Calculated properties

Formula  Space group  System  Method  Remark  Result  measured
RbIO2F2  Pca2_1  neutral F-site vacancy (3-fold site), 24-atom cell, μ_i = μ_i(pure element)  r²SCAN+D3(BJ)-ATM  -  ΔE_f 3.71 eV  -
Al4Ni3Ru  Cmmm  substitutional Pt on the Ru site, site fraction 1/4  GGA-PBEsol  -  density of states N(E) averaged over approximately E_F ± 0.4 eV 0.465 states/eV per atom  -
AuRbCsP (010) surface  Ama2  19.0 Å thick film  DFT-LDA  doubtful: it includes the strain energy of another functional's geometry  surface formation energy 0.62 J m⁻²  -
BaPo (110) surface  Fm-3m  5.0 Å thick film  HSE  -  calculated band gap 2.69 eV  -
Au2SbTe (11-20) surface  R-3m  4.0 Å thick film  MACE-MPA-0 (machine-learned potential)  -  surface formation energy 0.47 J m⁻²  -
GaBaGe  P6_3/mmc  substitutional La on the Ba site (site 2 of 2), site fraction 1/12  PET-MAD-S 1.6 (machine-learned potential)  -  ΔE_sub -0.37 eV  -
CoZrMg  Cmcm  neutral Zr-site vacancy, simulation box of 36 atoms  HSE  doubtful  total spin magnetic moment of the cell 9.459 μ_B  -
Zr4Sn2CN  P-3m1  (11-20) surface, 8.3 Å film  GGA-PBEsol  -  density of states N(E) averaged over approximately E_F ± 0.2 eV 0.511 states/eV per atom  -
AuCaBaO2Cl  P2/m  -  SevenNet-0 (machine-learned potential)  -  G_VRH 18.56 GPa; Hill Young's modulus E_H 49.63 GPa; maximum zone-centre phonon frequency ω_max of the modelled cell 541.4 cm-1; energy of mixing ΔE_mix (reference states: Ba2AuO2Cl and Ca2AuO2Cl, both in space group R-3m) 38.08 meV/atom; isotropic Poisson ratio (VRH) 0.337; longitudinal wave velocity of the polycrystalline aggregate 3.803 km s⁻¹  -
Sn4PdIr2  R-3m  -  SevenNet-l3i5 (machine-learned potential)  -  C44 23.09 GPa; isotropic Poisson ratio (VRH) 0.402; longitudinal wave velocity of the polycrystalline aggregate 3.450 km s⁻¹; polycrystalline transverse sound velocity 1.396 km s⁻¹; Debye temperature from elastic constants 169.9 K  -
Ru2SrSiP  I4mm  neutral interstitial O atom, simulation box of 25 atoms  r²SCAN  -  maximum change in position of a host atom 0.222 Å  -
ordered Sc0.4In0.2Al0.4N (010) surface  Imm2  8.8 Å thick film  r²SCAN  -  electron affinity (EA) 2.32 eV  -
NbTi (110) surface  Pm-3m  13.7 Å thick film  DFT-LDA  doubtful: it includes the strain energy of another functional's geometry  surface formation energy 2.24 J m⁻²  -
CoCaF4 (001) surface  I4_1/a  5.5 Å thick film  r²SCAN  -  surface formation energy 0.62 J m⁻²  -
BaTaRuAs2  I-4m2  Sn substituting for As, 1 in 10  r²SCAN  -  ΔE_sub 1.60 eV  -
Mg2GeO4 (010) surface  Pbam  9.0 Å thick film  GGA-PBEsol  -  ionization energy 6.48 eV  -
Co2SrSb2  I4/mmm  -  HSE  doubtful: it includes the strain energy of another functional's geometry  heat of formation -0.40 eV per atom  -
Li2BaCd2Ge2  R-3m  -  PET-MAD-S 1.6 (machine-learned potential)  -  heat of formation -0.50 eV per atom  -
Ag2YLaO2  Imma  -  r²SCAN-L  -  density of states N(E) averaged over approximately E_F ± 0.4 eV 0.223 states/eV per atom  -
O2I  P2_1/c  neutral O-site vacancy (site 4 of 4), supercell size: 24 atoms, chemical potential limit: O-rich  HSE06+D3(BJ)  doubtful: it includes the strain energy of another functional's geometry  ΔE_f 1.10 eV  -
Pd3Co4  P3m1  -  BEEF-vdW  -  density of states N(E) averaged over approximately E_F ± 0.4 eV 1.077 states/eV per atom; electron spin polarization in an energy window around E_F -70.03 %; largest local magnetic moment (spin contribution) 1.964 μ_B  -
PtNb  -  film, in (100) orientation,, thickness of about 9 Å, with substitution of the outermost Nb by V  PBEsol+SOC  -  density of states N(E) averaged over approximately E_F ± 0.2 eV 1.123 states/eV per atom; largest local magnetic moment (spin contribution) 0.592 μ_B; magnitude of the largest atomic orbital magnetic moment 0.021 μ_B  -
Pb2SSe  I41/amd  (101) surface, 10.7 Å film  GGA-PBEsol  -  calculated min. direct gap 0.881 eV  bulk PbS0.5Se0.5 (alloy, Fm-3m): band gap = 0.33 eV (300 K)
CaSr5As4P2  Amm2  -  r²SCAN  -  calculated band gap 0.37 eV  -